Within hybrid DFT (HSE06), boron arsenide (BAs) in P3m1 is found to have a theoretical bandgap energy of 0.9 eV. In the lab, BAs (zincblende, F-43m) shows a band gap of 1.83 eV (single crystal, UV-Vis transmission). Within PET-OMat-S (machine-learned potential), Hg₂SSe in P3m1 is found to have a bulk elastic modulus of 44 GPa. Within DFT (r2SCAN), ScP₂S₄I in P4/mmm (under an applied pressure of 4.5 GPa) is found to have a D(E) averaged from about 0.2 eV below to about 0.2 eV above EF of 0.243 states/eV per atom. Within DFT (r2SCAN), Cr₃Ge in Cmmm (remark: doubtful: it includes the strain energy of another functional's geometry) is found to have an E − E(Pm3̄m) of 82.04 meV/atom. Within PBE+D3(BJ), ReMoS₄ in Cm is found to have a D(E) averaged from about 0.2 eV below to about 0.2 eV above EF of 0.445 states/eV per atom. AlGaIn₂Sb₄ in Pm ((100) plane strained biaxially by +0.8%) was studied in DFT-PBEsol (remark: doubtful: the gap is so narrow that the bands may be crossed or inverted), where its theoretical direct gap Eg,dir equals 0.032 eV. cubic perovskite AlBiO₃ (optimized from Pm-3m input geometry) was studied in PBE+SOC, where its theoretical bandgap energy equals 1.5 eV. An isolated sheet of Hf₄SeS₃Te₄ (under an in-plane biaxial strain of +1%) was studied in DFT-PBEsol, where its E_strain equals 1.744 meV/atom and its average in-plane stress σ2D (+ tensile, − compressive) equals 0.767 N/m. antiperovskite SnSc₃C was studied in DFT-PBEsol (remark: without LO-TO splitting), where its highest phonon wavenumber at q = 0 (without LO–TO splitting) equals 516 1/cm. titanium(IV) chloride (TiCl₄) in P2/c (ε_biax = -2.4% in the (001) plane, all other strains zero) was studied in rev-vdW-DF2, where its E_strain equals 3.199 meV/atom and its avg. in-plane stress (+ = tension) equals -0.968 GPa. TiSi3O8 in C2 was studied in DFT-PBE, where its theoretical bandgap energy equals 4.4 eV. Within PET-OMat-S (machine-learned potential), CuHf in Pm-3m is found to have an E_f of -0.1 eV/atom.